How well do first-principles methods describe Ni3InN (Pm-3m)?

Lattice constant a
- calculated, r²SCAN: 3.837 Å
- calculated, PBEsol: 3.819 Å
- lab: 3.845 Å (powder diffraction)
- lab: 3.862 Å (powder)